C4H10N14O3 (P-1): calculated and measured properties

Volume
- calculated, r2SCAN+rVV10: 8.89 Å³/atom
- experiment: 9.37 Å³/atom (236 K, diffraction)